Simulation summary

GGA-PBEsol run on gamma-TiAl in P4/mmm, +3% biaxial strain in the (001) plane finished: ρ_0λ within the basal plane = 8.096 10⁻¹⁶ Ω m², ρλ figure of merit for c-axis transport = 10.88 10⁻¹⁶ Ω m², E_strained − E_unstrained = 14.04 meV/atom, ⟨σ_∥⟩ (tension positive) = 4.245 GPa
GGA-PBEsol run on Nb1 W7 in Pm-3 (remark: doubtful) finished: electron-phonon coupling constant λ = 0.304, electron MFP at 300 K = 8.394 nm
DFT-LDA run on Co4 Sc1 Si4 Zr1 in Cmmm finished: transverse acoustic velocity v_T in polycrystalline form = 4.166 km/s, Debye characteristic temperature from elastic data = 587.8 K
rev-vdW-DF2 run on Al1 B2 N2 P1 in I-4m2, uniaxially strained by -3.6% along [100] finished: volume per atom = 9.2 Å^3/atom
r²SCAN run on Al2 N3 Sc1 in I-4m2 finished: formation energy per atom = -1.65 eV/atom
GGA-PBEsol run on Ag1 Al1 Cu1 in P3m1 finished: electronic DOS in a window of about ±0.2 eV centered on the Fermi energy = 0.305 states/eV per atom, average v_F = 9.197 10⁵ m/s, G_H = 39.35 GPa, isotropic Young's modulus in the Voigt–Reuss–Hill (VRH) scheme = 106.5 GPa, elastic constant C11 = 176.4 GPa, elastic constant C12 = 99.51 GPa
DFT-LDA run on Li2CN2 in I4/mmm, +3% biaxial strain in the (001) plane finished: volume per atom = 11.5 Å^3/atom [experiment: unstrained Li2CN2 (I4/mmm): volume = 11.78 Å³/atom (diffraction)]
GGA-PBEsol run on ordered CuI0.75Cl0.25 in P-43m finished: bulk modulus B_0 = 51 GPa
RPBE run on B2 SrCd, [001], [110] shear strain component = +3.38% (remark: doubtful: the differences between the cells may be largely numerical noise or rounding) finished: intraband plasma frequency ω_p (isotropic average) = 4.981 eV, ρ_0λ averaged over transport directions = 14.92 10⁻¹⁶ Ω m²
DFT-LDA run on NiRu2Al in F-43m finished: volume per atom = 12.6 Å^3/atom
PET-OMAD-S+D3(BJ) (machine-learned potential) run on B3 zinc oxide finished: volume per atom = 11.6 Å^3/atom [experiment: ZnO (P63mc): volume = 11.90 Å³/atom (293 K, diffraction)]
r²SCAN run on platinum in Fm-3m, -2.4% [110] uniaxial strain, lateral dimensions fixed finished: room-temperature resistivity = 8.8 μΩ·cm [experiment: unstrained Pt (Fm-3m): resistivity = 10.5 μΩ cm (bulk)]